Calculated properties

Within DFT (PBE), a (221)-oriented Sr3Pb surface [Pm-3m, cubic] is found to have a work function Φ of 2.43 eV.
LaThCu4 [P6/mmm, hexagonal] was studied in DFT (r2SCAN), where its formation energy per atom equals -0.19 eV atom⁻¹.
Within hybrid DFT (HSE06), TaVO5 [C2/c, monoclinic] is found to have a calculated energy gap of 3.71 eV.
Within VASP (PBEsol, Makov-Payne), fourfold-coordinated vacancy adjacent to Nb and Mg in HfO2 at Δμ(O) = −4 eV is found to have a thermal trap depth of the first electron of 1.52 eV and a U (correlation energy) of 0.496 eV.
La3SnCN [P4mm, tetragonal] was studied in DFT (r2SCAN), where its density equals 5.86 g/cm3, its cohesive energy equals 5.39 eV atom⁻¹ and its total DOS at the Fermi energy equals 0.461 per eV per atom.
BaLa2O2F4 [P-3m1] was studied in DD-r2SCANH with spin-orbit coupling, where its calculated energy gap equals 7.58 eV.
Within DFT (r2SCAN), BaNiO2 [Cmcm, orthorhombic] is found to have a mean atomic volume of 15.7 Å^3/atom. Experimentally, BaNiO2 (Cmcm) has a volume of 15.66 Å³/atom (diffraction).
Within DFT (r2SCAN), hexagonal WC [P-6m2] is found to have a density of 15.61 g/cm3, a decomposition energy (negative if stable) of -172 meV per atom, a cohesive energy of 7.97 eV atom⁻¹ and a total DOS at the Fermi energy of 0.14 per eV per atom. As measured, WC (P-6m2) has a density of 15.77 g/cm³ (X-ray) and a cohesive energy of 8.31 eV per atom (hexagonal, atomization energy from thermochemical data at 298 K).
tantalum(V) nitride (Ta3N5) [Cmcm, orthorhombic] was studied in r2SCAN+rVV10, where its mean atomic volume equals 12.7 Å^3/atom. Experiment gives it a volume of 12.82 Å³/atom (diffraction).
a (110)-oriented LuMoRu2 surface [Fm-3m, cubic] was studied in r2SCAN+rVV10, where its work function Φ equals 4.10 eV.
NaLuTe2 [R-3m] (gap: HSE06, wavelength: 589, thickness: 500) was studied in an independent-particle absorption spectrum (r2SCAN, shifted to HSE06's gap), where its calculated offset of the absorption edge above Eg equals 1.30 eV, its real refractive index (589 nm) equals 2.80 and its birefringence Δn at 589 nm equals 0.262.
Within VASP (PBE+U), strained MgO/MnO/CaO/Mo(100) (ε = −1%) is found to have an electronic work function φ of 2.55 eV, an energy of ordering (ΔE_order) of 36.3 meV, an overlayer stress of -6.83 N/m and a work of separation per unit area of 1.63 J m⁻².
NdZnAsO [R-3m, rhombohedral] was studied in DFT (PBEsol), where its formation energy per atom equals -1.79 eV atom⁻¹.
Dy6Cu16Al7 [Fm-3m, cubic] was studied in DFT (r2SCAN) (remark: 4f levels left out), where its calculated energy gap equals 0.00 eV.
Within r2SCAN+rVV10, Cs3ZnCl5 [I4/mcm] is found to have a depth of the hole polaron level of 2.36 eV and a STH binding energy of 0.74 eV.
Within DFT (r2SCAN), K2NaTlV2O6F2 [P-3m1, trigonal] is found to have a formation energy per atom of -2.50 eV atom⁻¹.